First-principles data

Ga2PAs (space group Pmc21) | MACE-MPA-0 (machine-learned potential) | volume 22.3 Å³ per atom
NiSe2 (nickel diselenide) (space group Pa-3), sulfur substitutional on selenium, substituted fraction x = 1/16 | DFT (PBE) (remark: doubtful: it includes the strain energy of another functional's geometry) | ΔE_sub 0.01 eV
GeSi5N8 (space group R-3m), neutral vacancy on the silicon sublattice (6-fold site), 28-atom supercell | DFT-LDA | cell spin magnetic moment 0.011 Bohr magnetons | largest local magnetic moment (spin contribution) 0.002 Bohr magnetons
MoReS4 (space group Cc) | DFT-LDA | average DOS within approximately ±0.4 eV of the Fermi level 0.497 states/eV per atom
TaNb2C3 (space group Immm), (010)-oriented surface, 6.7 Å slab | r2SCAN meta-GGA (remark: doubtful: it includes the strain energy of another functional's geometry) | surface energy σ 1.58 J m⁻²
WMoSe3Te (space group P3m1), neutral vacancy on the selenium sublattice (site 3 of 3), 24-atom supercell, referenced to the pure elements | DFT (PBEsol) (remark: doubtful: it includes the strain energy of another functional's geometry) | defect formation enthalpy ΔH_f 3.32 eV
Cs4SnGeI7Cl5 (space group P1) | DFT (PBEsol) | volume 38.2 Å³ per atom
rutile-type silicon(IV) oxide, (001)-oriented surface, 5.3 Å slab | DFT (PBE) | ionization potential 7.85 eV; vs lab value: SiO2 (amorphous): ionisation energy 9.4 eV
CoCuSi2, thin (010)-oriented layer, with a thickness of about 12 Å, orientation given in the ordered crystal's own axes | DFT (PBE) | electron work function 3.99 eV
PtS2 (platinum disulphide) (space group P-3m1) | PBE+D3(BJ) | lattice parameter a 3.579 Å | cell parameter along the c axis 4.667 Å | mass per unit volume 8.312 g cm⁻³ | mean distance to the closest neighbouring atom 2.392 Å | average layer spacing d_avg 4.668 Å; vs lab value: a = 3.543, c = 5.039 Å (Cd(OH)2 type, 293 K, X-ray powder diffraction), density 7.66 g/cm³ (hexagonal, powder)
Li2Sn5 (space group P4/mbm), (100)-oriented surface, 15.2 Å slab | vdW-DF-cx | electron work function 3.59 eV
ZrTiO4 (zirconium titanate) (space group Pmn21), (100)-oriented surface, 7.8 Å slab | DFT (PBEsol) | theoretical band gap E_g 3.86 eV; vs lab value: bulk ZrTiO4 (alloy, Pbcn): band gap 3.65 eV (diffuse reflectance at room temperature)
ZnSiN2 (zinc silicon nitride) (space group P3m1), (11-20)-oriented surface, 6.1 Å slab | PBE0@PBE | theoretical band gap E_g 3.40 eV
Fe3C, (100) film, about 8 Å thick | revPBE | electron work function 3.54 eV
TiVMo2S8 (space group P-1) | rVV10 | magnetic moment 0.08 μB/atom
ScAlPAs (space group Pmn21), (100)-oriented surface, 6.1 Å slab | r2SCAN meta-GGA | electron affinity 3.77 eV
rock-salt PbSe (space group Fm-3m), (001) surface, 9.3 Å film | DFT (PBE) | ionization potential 4.53 eV
Zn3SeTe2 (space group P3m1), neutral vacancy on the tellurium sublattice (site 3 of 4), 36-atom supercell, referenced to the pure elements | DFT-LDA (remark: doubtful: it includes the strain energy of another functional's geometry) | defect formation enthalpy ΔH_f 3.69 eV
titanium(IV) oxide(B), (100)-oriented surface, 5.9 Å slab | DFT (PBE) | ionization potential 7.85 eV; vs lab value: TiO2 (phase not stated): ionisation energy 7.3 eV
C3Si (space group P-4m2), neutral Si-on-C antisite (next to 2 C and 2 Si), under +1% of biaxial strain in the (001) plane, 32-atom cell | DFT (PBEsol) | theoretical widest gap in the density of states around E_F 0.406 eV | theoretical occupied-unoccupied gap 0.406 eV
GeSi2N4 (space group Cc), neutral hydrogen interstitial, 28-atom supercell, referenced to the pure elements | SCAN (remark: doubtful: it includes the strain energy of another functional's geometry) | defect formation enthalpy ΔH_f 2.97 eV
rock-salt strontium monotelluride (space group Fm-3m), (110)-oriented surface, 9.5 Å slab | RPBE | theoretical band gap E_g 1.87 eV; vs lab value: bulk SrTe (Fm-3m): smallest direct gap 3.6 eV (optical spectroscopy)
Cd5HgSe5Te (space group P3m1) | DFT-LDA | theoretical occupied-unoccupied gap 0.000 eV
Nb2CuAl (space group Pmmm), neutral niobium on the copper site, 32-atom supercell | DFT (PBEsol) | average DOS within approximately ±0.4 eV of the Fermi level 0.652 states/eV per atom